Computed values

When cubic perovskite KSnI3 (space group Pm-3m) is calculated with DFT (LDA) (remark: doubtful: the k-mesh, or the interpolation on it, may be too coarse), the minimum optical phonon frequency ω_min at the Γ point (imaginary modes negative) is -54.02 cm^-1.
When Sn2GeSi3N8 (space group Pm) (-3% biaxial strain in the (010) plane) is calculated with DFT-PBE, the unit-cell parameter a is 7.831 Å, the lattice constant b is 3.152 Å, the lattice constant c is 7.835 Å, the ρ_calc is 4.925 g/cc, the ⟨d_NN⟩ is 1.784 Å and the shortest N nearest-neighbour distance is 1.702 Å.
We ran DFT-PBE on ordered Ta0.5Nb0.5N (space group P-6) (-2.4% biaxial strain parallel to (0001)) and found that its unit-cell parameter a is 5.110 Å, its lattice constant c is 5.911 Å, its ρ_calc is 11.25 g/cc, its ⟨d_NN⟩ is 2.068 Å, its shortest Ta nearest-neighbour distance is 2.148 Å and its distance from tantalum to the furthest atom in its first coordination sphere is 2.155 Å.
When Cu2S (space group Pn-3m) (+1.5% biaxial strain parallel to (001)) is calculated with MACE-MPA-0 (machine-learned potential), the ΔE vs. the undeformed cell is 0.327 meV/atom and the mean biaxial stress (tension positive) is 0.190 GPa.
When YLuSbBi (space group R3m) (in the YLuAsBi lattice) is calculated with DFT-PBE, the ⟨d_NN⟩ is 2.984 Å and the mean distance between the antimony site and the 6 closest atoms is 2.981 Å.
We ran DFT (r2SCAN) on CaCdZn6S8 (space group P-42m) and found that its heat of formation is -1.1 eV atom⁻¹.
We ran HSE06@PBE on InAsO4 (space group P3121) (+2.4% biaxial strain in the (0001) plane, other dimensions held) and found that its calculated smallest valence-to-conduction band gap at the same k-point is 4.303 eV.
When Sn2PbSi5 (space group P-42m) (in the Sn2GeSi5 lattice) is calculated with DFT (r2SCAN), the calculated smallest valence-to-conduction band gap at the same k-point is 0.188 eV.
We ran DFT-PBE on ordered CdS0.25Se0.5Te0.25 (space group Pm) (uniaxial [010] strain of -1.5%) and found that its ΔE vs. the undeformed cell is 1.030 meV/atom and its uniaxial stress (tension positive) is -0.628 GPa.
We ran DFT-PBEsol on LiRhAl2 (space group Fm-3m) and found that its unit-cell parameter a is 5.983 Å, its ρ_calc is 5.081 g/cc, its ⟨d_NN⟩ is 2.591 Å, its shortest Rh nearest-neighbour distance is 2.591 Å and its distance from rhodium to the furthest atom in its first coordination sphere is 2.591 Å. In the lab, it shows a = 5.977 Å (diffraction).
We ran PBE+D3(BJ) on ordered GaSbS1.5Te1.5 (space group Cm) and found that its mean distance between the gallium site and the 6 closest atoms is 2.830 Å.
When Ni (space group Fm-3m) (at 12 GPa) is calculated with DFT (r2SCAN), the net spin moment is 0.7 μB/atom. As measured, Ni (fcc, Fm-3m) at ambient pressure has a saturation moment per atom of 0.604 μB (0 K).
When Ti2Ag (space group I4/mmm) is calculated with DFT-PBEsol, the average DOS within approximately ±0.2 eV of the Fermi level is 0.702 states/eV per atom and the Fermi velocity averaged over the Fermi surface is 3.381 10⁵ m/s.
We ran DFT-PBEsol on AuNiSe2 (space group Amm2) (at 6 GPa) and found that its unit-cell parameter a is 16.65 Å, its lattice constant b is 3.600 Å, its lattice constant c is 7.630 Å, its ρ_calc is 9.010 g/cc, its ⟨d_NN⟩ is 2.350 Å and its shortest Se nearest-neighbour distance is 2.293 Å.
We ran DFT-PBEsol on an atomically thin sheet of PtO2 and found that its minimum optical phonon frequency ω_min at the Γ point (imaginary modes negative) is 497.2 cm^-1.
When K2Al2SO3 (space group R-3m) is calculated with DFT-PBE, the mean atomic volume is 20 Å³/atom.
We ran MACE-MPA-0 (machine-learned potential) on ordered Mg0.5Zn0.5O (space group P3m1) (P3m1 ordering, 50% unlike pairs) and found that its energy difference ΔE with respect to the P3m1 arrangement having 17% dissimilar-atom pairs is -4.603 meV/atom.
We ran DFT (LDA) on ordered Ge0.125Si0.875 (space group R3m) and found that its orientationally averaged effective hole mass (harmonic average) is 0.201 m_e.
We ran Stillinger-Weber (force field) on cubic HgTe and found that its mean atomic volume is 34 Å³/atom. In the lab, it shows a volume of 33.85 Å³/atom (diffraction).
We ran DFT (LDA) on Sr2TiMnO6 (space group Fm-3m) (+3.6% shear strain between [001] and [110]) and found that its net spin moment is 0.3 μB/atom.
When KCa4AsO3 (space group P-6m2) is calculated with DFT-PBEsol, the orientationally averaged effective hole mass (harmonic average) is 2.059 m_e.
When ScInSiS (space group P3m1) is calculated with vdW-DF-cx, the Fermi velocity averaged over the Fermi surface is 2.661 10⁵ m/s.
We ran rev-vdW-DF2 on ordered Sn0.5Ge0.5O (space group P4/nmm) and found that its effective mass of electrons is 0.29 m_e.
When BiNbO4 (space group Pnna) is calculated with MACE-MPA-0+D3(BJ) (machine-learned potential), the heat of formation is -2.3 eV atom⁻¹.
When KBaSnNbO6 (space group F-43m) is calculated with DFT-PBEsol, the heat of formation is -2.5 eV atom⁻¹.
When Ru5Rh (space group P-3m1) (-2.4% biaxial strain parallel to (0001)) is calculated with DFT-PBE, the ΔE vs. the undeformed cell is 34.33 meV/atom, the mean biaxial stress (tension positive) is -17.25 GPa and the average DOS within approximately ±0.4 eV of the Fermi level is 0.920 states/eV per atom.
We ran SevenNet-l3i5 (machine-learned potential) on wurtzite InSb (space group P63mc) and found that its mean atomic volume is 37 Å³/atom. As measured, InSb (F-43m) has a volume of 33.98 Å³/atom (diffraction).
We ran DFT-PBE on LiAgSe (space group P4/nmm) (+2% biaxial strain parallel to (001)) and found that its ΔE vs. the undeformed cell is 3.155 meV/atom and its mean biaxial stress (tension positive) is 1.319 GPa.
When Zn6S3SeTe2 (space group P3m1) (+0.8% biaxial strain in the (0001) plane) is calculated with DFT-PBEsol, the ε_⊥ (normal to the (0001) plane) is -0.436 %.
We ran PBE+U on KLi7Ni2O6 (space group C2/m) and found that its largest single-site spin moment (m_max) is 1.630 μ_B.
We ran Stillinger-Weber (force field) on an atomically thin sheet of MoSe2 (+2% in-plane uniaxial strain perpendicular to the shortest lattice vector) and found that its ΔE vs. the undeformed cell is 4.001 meV/atom and its uniaxial stress (tension positive) is 2.014 N/m.
We ran DFT-PBE on Na2MoO4 (space group Fd-3m) (+1.5% biaxial strain in the (111) plane) and found that its minimum optical phonon frequency ω_min at the Γ point (imaginary modes negative) is 103.4 cm^-1, its mean clamped-ion dielectric constant is 2.838, its polarization-averaged long-wavelength refractive index is 1.685 and its refractive index difference n_e − n_o is 0.000. When unstrained Na2MoO4 (Fd-3m) is measured, the refractive index is 1.714.